Task: estimate the r2SCAN+D3(BJ) result for TiZrSe4 (P2/m) (+0.75% (100) biaxial strain) (remark: doubtful: the gap is so narrow that the bands may be crossed or inverted).
Answer: calculated direct band gap 0.290 eV

In experiments on NaNbO3 (Pbcm), the smallest direct gap is 4.45 eV (295 K, spectroscopic ellipsometry).
Q: What does GGA-PBE give for T1-phase sodium niobate (Cmcm)?
A: The calculated direct band gap is 1.794 eV.

As measured, Mg2SiO4 (forsterite, Pnma) has a band gap of 8.7 eV (300 K, normal-incidence specular reflectance).
Q: What does LDA give for gamma-magnesium orthosilicate?
A: The calculated direct band gap is 4.952 eV.

Q: What does HSE give for Cd2RbKO3 (R-3m)?
A: The calculated direct band gap is 0.820 eV.

Q: What does rVV10 give for ZnGe2HfO5 (P3m1)?
A: The calculated direct band gap is 0.239 eV.

Q: What does vdW-DF2 give for MgSnS2 (P-6m2)?
A: The calculated direct band gap is 0.468 eV.

Task: estimate the LAK result for SnMgO2 (Imma) (ε_[010] = -2.4%, uniaxial).
Answer: calculated direct band gap 1.797 eV

Experiment gives SnS2 (P-3m1) a smallest direct gap of 2.88 eV (CdI2 type, single crystal, forbidden direct transitions, optical absorption).
Task: estimate the HSE06@PBE result for 2H-SnS2 (P-3m1).
Answer: calculated direct band gap 2.561 eV

Task: estimate the B3LYP result for AlGaPSb (R3m) (+2% (0001) biaxial strain).
Answer: calculated direct band gap 1.253 eV

Q: What does GGA-PBEsol give for Rb2Ni3S4 (Fmmm) (-2.25% uniaxial strain along [010])?
A: The calculated direct band gap is 0.839 eV.

In the lab, TiO2 (anatase, I41/amd) shows a smallest direct gap of 3.5 eV.
Q: What does HSEsol give for TiO2 (P3121)?
A: The calculated direct band gap is 5.117 eV.

Task: estimate the GW (G₀W₀@PBE) result for AlGa3P4 (Pmm2) (applied [100]–[010] shear of +3.38%).
Answer: calculated direct band gap 2.074 eV

Q: What does HSE06@PBE give for Zr3HfO8 (Pmm2) (+1.6% (100) biaxial strain)?
A: The calculated direct band gap is 6.193 eV.

In experiments on WSSe (alloy, P63/mmc), the optical gap is 1.77 eV (1 layer, micro-photoluminescence peak).
Q: What does PBE+D3(BJ) give for WSSe (P3m1)?
A: The calculated direct band gap is 1.277 eV.

Q: What does GFN1-xTB (tight binding) give for MoWS3Se (P3m1)?
A: The calculated direct band gap is 1.595 eV.

In experiments on GaInS3 (P61), the band gap is 2.73 eV (imaging spectroscopic ellipsometry).
Task: estimate the rev-vdW-DF2 result for GaInS3 (C2/m).
Answer: calculated direct band gap 0.622 eV

Q: What does BLYP give for Sc4Al3N7 (R-3m) (-2% biaxial strain in the (0001) plane)?
A: The calculated direct band gap is 1.456 eV.

Task: estimate the HSE result for tungsten trisulfide (P4/ncc).
Answer: calculated direct band gap 1.520 eV

In the lab, unstrained Ta2O5 (Amm2) shows a band gap of 4.0 eV (powder, diffuse reflectance).
Task: estimate the HSE06@PBE result for Ta2O5 (Cmmm) (-1% biaxial strain in the (100) plane).
Answer: calculated direct band gap 4.568 eV

Experimentally, unstrained ZnSe (zincblende, F-43m) has a band gap of 2.7 eV (298 K).
Task: estimate the HSE06@PBE result for zinc selenide (+2% (001) biaxial strain).
Answer: calculated direct band gap 2.186 eV

Task: estimate the optB86b-vdW result for AsTaF8 (Cmmm) (at p = 1.5 GPa).
Answer: calculated direct band gap 2.692 eV

Q: What does HSE give for an atomically thin sheet of In2SbI?
A: The calculated direct band gap is 1.789 eV.

When Ga0.75Al0.25As (alloy, F-43m) is measured, the band gap is 1.81 eV (film, 300 K, direct, reflectivity).
Q: What does HSE06@PBE give for Ga3AlAs4 (Cm)?
A: The calculated direct band gap is 1.522 eV.

Q: What does rev-vdW-DF2 give for GaInSc2O6 (P-3m1) (-1.6% (0001) biaxial strain)?
A: The calculated direct band gap is 2.464 eV.

As measured, unstrained CdS (greenockite, P63mc) has a band gap of 2.4 eV.
Q: What does GW (G₀W₀@PBEsol) give for wurtzite cadmium sulfide (ε_[11-20] = -2.4%, uniaxial)?
A: The calculated direct band gap is 1.910 eV.

Q: What does r2SCAN+rVV10 give for GaInSe2 (P63mc)?
A: The calculated direct band gap is 0.905 eV.

Q: What does GW (G₀W₀@LDA) give for SnHfO4 (Cmmm) (applied [010]–[001] shear of +1.5%)?
A: The calculated direct band gap is 4.247 eV.

Measurements on unstrained La2Ti2O7 (monoclinic perovskite, P21) find a band gap of 3.8 eV.
Task: estimate the GGA-PBEsol result for lanthanum dititanate (Cmc21) (ε_[010] = -2.4%, uniaxial).
Answer: calculated direct band gap 2.880 eV

Task: estimate the BLYP result for P2S5 (Fdd2).
Answer: calculated direct band gap 1.582 eV

Task: estimate the rev-vdW-DF2 result for TaVO5 (P21/m) (+3.6% biaxial strain in the (001) plane, other dimensions held).
Answer: calculated direct band gap 2.022 eV

Q: What does GFN1-xTB (tight binding) give for Ge3Si5 (P3m1) (-1% (0001) biaxial strain)?
A: The calculated direct band gap is 0.646 eV.

Task: estimate the GGA-PBE result for cubic perovskite lead titanate (initial space group: Pm-3m).
Answer: calculated direct band gap 1.646 eV